Formula & Space group & Case & Functional & Volume per atom [Å³/atom] & experimental value \\
\hline
KTe$_2$O$_6$ & No. 227 & - & r²SCAN & 15.5 & KTe2O6 (C2/m): volume 14.34 Å³/atom (diffraction) \\
ordered BaZr$_{0.5}$Ti$_{0.5}$O$_3$ & No. 123 & pressurized to 16 GPa & PBEsol & 12.5 & - \\